First-principles data

Task: estimate the r²SCAN result for rock-salt InSb.
Answer: energy relative to the most stable decomposition products 198 meV per atom

Task: estimate the r2SCAN+U result for tetragonal Ni$_4$Mg$_2$GeO$_8$ (space group #139).
Answer: maximum altermagnetic spin splitting 0.38 eV, mean altermagnetic spin-splitting energy ⟨ΔE⟩ 0.062 eV and energy of the lowest non-altermagnetic order relative to the lowest altermagnetic order 29.1 meV per magnetic atom

Task: estimate the r2SCAN+D4 result for monoclinic Hg$_7$O$_6$Cl$_2$ (space group #5).
Answer: formation energy from the elements -0.5 eV atom⁻¹

Q: What does r²SCAN give for rhombohedral Mn$_2$Sr$_3$Sb$_2$Te$_2$ (space group #160)?
A: The net magnetization is 0.0 μB per atom.

Q: What does r2SCAN with spin-orbit coupling in second variation give for trigonal TlFeSe$_2$O$_8$ (space group #150)?
A: The orbital contribution μ$_L$ to the moment of the most magnetic atom in r²SCAN is 0.012 μB.

Task: estimate the PBE result for BaGa2Se4 (space group Cccm).
Answer: density 4.67 g/cm3, energy relative to the most stable decomposition products -48 meV per atom and cohesive energy of the solid 3.62 eV atom⁻¹
As measured, BaGa2Se4 (Cccm) has a density of 4.78 g/cm³ (SrAl2Se4 type, directly measured density).

Task: estimate the r2SCAN+rVV10 result for monoclinic C$_7$H$_2$NBr$_3$ (space group #11).
Answer: average volume per atom 16 Å3/atom
In the lab, C7H2NBr3 (P21/m) shows a volume of 16.62 Å³/atom (173 K, diffraction).

Task: estimate the HSE06 result for rhombohedral KYS$_2$O$_8$ (space group #155).
Answer: net magnetization 0.0 μB per atom

Task: estimate the r²SCAN result for monoclinic Ti$_3$Ac$_2$Si$_2$O$_{13}$ (space group #8).
Answer: density 5.65 g/cm3, energy relative to the most stable decomposition products 77 meV per atom and cohesive energy of the solid 6.72 eV atom⁻¹

Task: estimate the r²SCAN result for tetragonal Pt$_5$MnP (space group #123).
Answer: average volume per atom 15 Å3/atom

Task: estimate the r²SCAN result for CsRbIn2F6 (space group F-43m).
Answer: average volume per atom 20 Å3/atom

Q: What does r2SCAN+rVV10 give for tetragonal RbOH·2H$_2$O (space group #105)?
A: The density is 2.77 g/cm3, the energy relative to the most stable decomposition products is 50 meV per atom and the cohesive energy of the solid is 3.55 eV atom⁻¹.

Q: What does r2SCAN+U+rVV10 give for KMnWBr6 (space group P2221)?
A: The average volume per atom is 32 Å3/atom.

Task: estimate the r²SCAN result for NbVN2 (space group P-6m2).
Answer: formation energy from the elements -1.3 eV atom⁻¹

Task: estimate the r²SCAN result for BaFe2S4 (space group I422).
Answer: largest site-resolved magnetic moment 3.30 μB and saturation magnetization 0.00 T

Q: What does r2SCAN+U give for Li5Cr3O8 (space group P1)?
A: The formation energy from the elements is -2.3 eV atom⁻¹.